Calculated properties

Compound; Symmetry; System; Method; Result; experiment
ZrTiSi2; Pmc21; -; DFT (LDA); "lattice parameter a 3.672 Å; lattice parameter b 5.101 Å; unit-cell parameter c 6.687 Å; mass density 5.177 g/cm^3; average nearest-neighbor distance 2.511 Å; minimum distance between any two atoms 2.406 Å"; -
Cd₃Be₂S₄Te; #119; (100) face, 3.9 Å film; DFT-PBEsol; surface energy 0.30 J/m2; -
ordered Si₀.₅Ge₀.₅; #45; (100) face, 6.8 Å film, hydrogen-capped; DFT-PBEsol; "centre-to-centre vertical distance between the film's highest and lowest atoms other than hydrogen 4.564 Å; closest contact distance among atoms other than hydrogen 2.363 Å"; -
AlAs; -; (110) surface slab, about 14 Å thick, with P for the outermost As; revTPSS; calculated energy gap 0.87 eV; -
AlIn₃B₂P₃Sb₃; #157; -; DFT-PBE; harmonic average of the effective mass of holes over crystal directions 0.181 mₑ; -
CrTi₂N₃; #71; (001) face, 13.2 Å film; DFT (r2SCAN); calculated energy gap 0.00 eV; -
MnMgSeTe; #6; -; hybrid DFT (HSE06); maximum spin magnetic moment on a single atom 4.455 Bohr magnetons; -
HfSn; P213; (001) surface, 5.6 Å film; DFT-PBEsol; density of states N(E) averaged over approximately E_F ± 0.2 eV 0.524 states/eV per atom; -
rutile SnO₂; -; N_O defect, under +3% of biaxial strain in the (001) plane, 12.5% N; DFT-PBEsol; "total spin moment per cell 1 Bohr magnetons; maximum spin magnetic moment on a single atom 0.771 Bohr magnetons"; -
Y3ScPt4Bi4; P-43m; -; DFT-PBEsol; E_f -1.03 eV/atom; -
wurtzite CuCl; P63mc; -; PW91; volume per atom 20.2 Å³ per atom; volume 21.25 Å³/atom (diffraction)
ordered YAl₀.₅Ga₁.₅N₃; #1; -; DFT-PBEsol; average nearest-neighbor distance around Ga (CN = 4) 1.951 Å; -